Calculated properties

1. monoclinic La₂Be₂O₅ (C2/c): r²SCAN calculated least direct gap 4.57 eV
2. tetragonal SrTiN₂ (P4/nmm): r²SCAN electronic permittivity by r2SCAN 7.28
3. orthorhombic NaTa₃O₈ (Ibam), temperature: 300: Boltzmann equation in the hybrid HSE06 mean lattice thermal conductivity at 300 K by the Boltzmann equation in HSE06 3.21 W/(m K), lattice thermal conductivity in its worst direction at 300 K by the Boltzmann equation in HSE06 2.69 W/(m K), ratio of the best direction's lattice thermal conductivity to the worst's at 300 K by the Boltzmann equation in HSE06 1.48, mean width of the phonons, as a share of their frequency, at 300 K by the Boltzmann equation in HSE06 3.65 %, share of the lattice thermal conductivity that is tunnelling between modes at 300 K by the Boltzmann equation in HSE06 23.39 %
4. wurtz-stannite Li₂CdGeO₄: HSE06 magnetic moment 0.00 μB/atom
5. orthorhombic ScHfSi₂ (Amm2): r²SCAN magnetic moment 0.00 μB/atom
6. orthorhombic MgCoNi (Amm2): r2SCAN, Reuss's bound at 300 K Reuss bulk modulus at 300 K by r2SCAN 119.6 GPa
7. trigonal Bi₂In₂Te₅ (P3̄m1): r2SCAN+rVV10 shear modulus 15 GPa, Young's modulus 40 GPa
8. monoclinic BaTe₃O₇ (P2₁/c): r2SCAN with the gap of HSE06, with independent particles highest principal long-wave refractive index 2.06, energy of the single oscillator that stands for its dispersion 8.0 eV
9. Hf2(CN2)N2 (P-3m1): r²SCAN formation energy -1.31 eV/atom
10. orthorhombic Sr₂Nb₂O₇ (Cmc2₁), (010)-oriented surface: r²SCAN ionization potential 6.85 eV
11. trigonal Ba₃Sc₂WO₉ (P3̄m1): r²SCAN density 6.56 g/cm³, energy above competing phases -46 meV/atom, cohesive energy 6.51 eV/atom
12. orthorhombic ZrMoMn (Imma): r²SCAN shear modulus 65 GPa, Young's modulus 171 GPa
13. cubic TiNi₂ (Fd3̄m): r²SCAN (remark: the magnetic order is undecided) magnetic moment 0.04 μB/atom
14. rhombohedral Cd₄SeS₃ (R3m): HSE06 formation energy -0.76 eV/atom
15. orthorhombic BaLa₂O₄ (Cmce), (112)-oriented surface: r²SCAN (remark: may be polar) surface energy 0.51 J/m2
16. monoclinic Cu₂ScTe₃ (C2/m): r2SCAN+rVV10 shear modulus 21 GPa, Young's modulus 53 GPa
17. monoclinic Ca₃MnO₄ (C2/m): r²SCAN volume 13.0 Å³/atom
18. rhombohedral Hf₂Nb₂C₃ (R3̄m), (0001)-oriented surface: r²SCAN work function 4.67 eV
19. stibnite Sb2S3 (Pnma): r2SCAN+rVV10 formation energy -0.32 eV/atom [measured: formation enthalpy -151.4 kJ/mol (stibnite, 298.15 K)]
20. L10 TiAl: PBEsol shear modulus 72 GPa, Young's modulus 180 GPa [measured: TiAl (L1_0, P4/mmm): Young's modulus 173 GPa (298 K); TiAl (γ, P4/mmm): shear modulus 75.7 GPa (298 K)]
21. orthorhombic BaAgScTe₃ (Cmcm): HSE06 highest vibration at Γ, without the longitudinal shift, in HSE06 208 cm⁻¹, scattering efficiency of the strongest Raman line above 50 cm⁻¹ in HSE06 424.7 10⁻⁹ per cm and steradian, scattering efficiency of all the Raman lines above 50 cm⁻¹, longitudinal ones aside, in HSE06 1996.7 10⁻⁹ per cm and steradian, share of the strongest Raman line in the spectrum's area, in HSE06 21 %
22. Co3GaGe2 (P6/mmm): r²SCAN spin polarisation of the current, negative for the minority spin 0.00 %, lowest plasma frequency of any direction 2.10 eV, highest plasma frequency of any direction 4.66 eV, resistivity times mean free path 21.3 10⁻¹⁶ Ω m², resistivity times mean free path, along the best axis 11.0 10⁻¹⁶ Ω m², resistivity times mean free path, along the worst axis 39.8 10⁻¹⁶ Ω m²
23. tetragonal Ta₅Si₃: the Boltzmann equation for a metal (r2SCAN, scaled by Ziman's formula, with PBEsol's spin-orbit correction) phonon-limited resistivity at 77 K by Ziman's formula in r2SCAN, with any correction for spin-orbit coupling 4.73 μΩ cm
24. cubic GeTe (Fm-3m): r²SCAN volume 26.9 Å³/atom [measured: volume 27.27 Å³/atom (diffraction)]